Simulation summary

HfSSe [Pm] by PBE+D3(BJ) -> hole conductivity effective mass (directional harmonic mean) 0.263 m0
InGaNAs [R3m] by SevenNet-0 (machine-learned potential) -> formation energy from the elements 0.07 eV/atom
B1 lithium chloride by GW (G0W0@PBEsol) -> computed smallest direct gap 9.003 eV [experimental value: band gap 9.5 eV (approximate, exciton absorption not clearly separated, optical absorption)]
HAlO2, sheet, -1.2% uniaxial strain in its plane, at right angles to a shortest lattice vector by PBEsol -> unit cell dimension a 2.898 Å, b 3.630 Å, thickness d from the bottommost to the topmost atom 5.285 Å, d_max from O to its first coordination shell 1.986 Å, lateral strain ε_lat (in-plane) 0.274 %
α-trisilicon tetranitride [P31c, #159], biaxially strained by -2.4% in the (10-10) plane by MACE-MPA-0 (machine-learned potential) -> V/N 10.3 Å³ per atom [experimental value: unstrained Si3N4 (P31c): volume 10.49 Å³/atom (diffraction)]
orthorhombic Ga2AlNP2 [Imm2, #44], under 20 GPa by HSE06@PBE -> computed smallest direct gap 1.390 eV
tetragonal WTiGe2Si2 [P4mm, #99] by PBEsol -> average DOS within approximately ±0.2 eV of the Fermi level 0.336 states/eV per atom
trigonal Cr2NbMoN4 [P3m1, #156], biaxially strained by +1% in the (0001) plane by PBEsol -> out-of-plane strain ε⊥ for the (0001) orientation -0.477 %
cubic CsRbHfI6 [F-43m, #216] by PBE (remark: without LO-TO splitting) -> highest-frequency Γ mode without LO–TO splitting 147 cm-1
trigonal GaAl3N4 [P3m1, #156] by GW (G0W0@PBE) -> computed smallest direct gap 4.844 eV [experimental value: Al0.75Ga0.25N (alloy, wurtzite, P63mc): band gap 5.25 eV (film, 300 K, deep-UV photoluminescence)]
rhombohedral GeSb2S2Te2 [R3m, #160], biaxially strained by +3% in the (0001) plane by rev-vdW-DF2 -> V/N 27.7 Å³ per atom
monoclinic Ga6AsSb5 [Cm, #8] by PET-MAD-S 1.6 (machine-learned potential) -> bulk modulus 51 GPa
cubic KPb2O6I [Fm-3m, #225] by HSE06@PBE -> computed band gap 3.74 eV
Hf3TiO8 [Cmmm] by SCAN -> electron effective mass 1.48 m0
orthorhombic V2S3Te [Imm2, #44] by PBE+D3(BJ) -> ρ 4.980 g/cm^3, average nearest-neighbor distance 2.387 Å, unit cell dimension a 3.133 Å, b 24.75 Å, c-axis lattice parameter 5.602 Å, average distance from the V site to its 6 nearest neighbors 2.429 Å
trigonal HfZr3Cr2N6 [P-3m1, #164] by MACE-MPA-0 (machine-learned potential) -> formation energy from the elements -1.00 eV/atom
monoclinic Cr2HfGe2 [P2/c, #13] by PBE -> V/N 15.2 Å³ per atom
Mg3ZnO4 [Pm-3m], +1.2% uniaxial strain along [111] by PBEsol -> unit cell dimension a 4.239 Å, ρ 4.412 g/cm^3, average nearest-neighbor distance 2.119 Å, shortest O–neighbor distance in the first coordination shell 2.119 Å, d_max from O to its first coordination shell 2.119 Å, average transverse strain -0.226 %
tetragonal lead(II) titanate [P4mm, #99], biaxially strained by +0.5% in the (001) plane by PBE0 -> computed smallest direct gap 4.658 eV
CoPt2Ni [Cmmm], +2% biaxial strain in the (010) plane by PBE -> average DOS within approximately ±0.2 eV of the Fermi level 1.315 states/eV per atom, mean magnitude of the group velocity on the Fermi surface 2.812 10⁵ m/s, spin polarization near the Fermi level -67.89 %, largest on-site spin moment 1.984 μ_B, strain energy 8.540 meV atom⁻¹, direction-averaged in-plane stress σip (positive for tension) 4.780 GPa
hexagonal Mn3Fe3Cd2 [P-6m2, #187] by PET-OMat-S (machine-learned potential) -> V/N 14.8 Å³ per atom
orthorhombic PbBi2TiO6 [Pmm2, #25] by SevenNet-0 (machine-learned potential) -> V/N 17.5 Å³ per atom
tetragonal Pt2Bi [P4/nmm, #129], biaxially strained by +1% in the (100) plane by AM05 -> average DOS within approximately ±0.2 eV of the Fermi level 0.520 states/eV per atom
trigonal HgZn5Se3Te3 [P3m1, #156] by PBEsol -> wavenumber of the lowest-lying optical phonon at the Brillouin zone centre (negative if imaginary) 18.61 cm-1
antifluorite dipotassium selenide by WC -> V/N 36.3 Å³ per atom [experimental value: volume 37.69 Å³/atom (diffraction)]
monoclinic In3GaAl2Sb6 [Cm, #8] by PET-OMAD-S+D3(BJ) (machine-learned potential) (remark: without LO-TO splitting) -> highest-frequency Γ mode without LO–TO splitting 315 cm-1
rhombohedral Ti8C5 [R-3m, #166], under 8 GPa by PBE -> unit cell dimension a 6.054 Å, c-axis lattice parameter 14.62 Å, ρ 4.755 g/cm^3, average nearest-neighbor distance 2.095 Å, shortest Ti–neighbor distance in the first coordination shell 2.086 Å, d_max from Ti to its first coordination shell 2.135 Å [experimental value: Ti8C5 (trigonal ordered, R-3m) at ambient pressure: a = 6.115, c = 14.9 Å]
TaNbC2 [P-6m2] by PET-OMat-S (machine-learned potential) -> formation energy from the elements -0.18 eV/atom
monoclinic Ag2GeO2 [C2/c, #15], +3% [001] uniaxial strain, lateral dimensions fixed by PBEsol -> computed smallest direct gap 1.505 eV
monoclinic SrAl6HfO12 [C2, #5], biaxially strained by +1.5% in the (001) plane by PBE -> V/N 13.1 Å³ per atom
tetragonal AlB3N4 [P-4m2, #115], biaxially strained by +1.5% in the (110) plane by r2SCAN -> hole conductivity effective mass (directional harmonic mean) 0.753 m0, strain energy 6.186 meV atom⁻¹, direction-averaged in-plane stress σip (positive for tension) 9.745 GPa
cubic Co2ZnAs [Fm-3m, #225] by MACE-MPA-0 (machine-learned potential) -> bulk modulus 172 GPa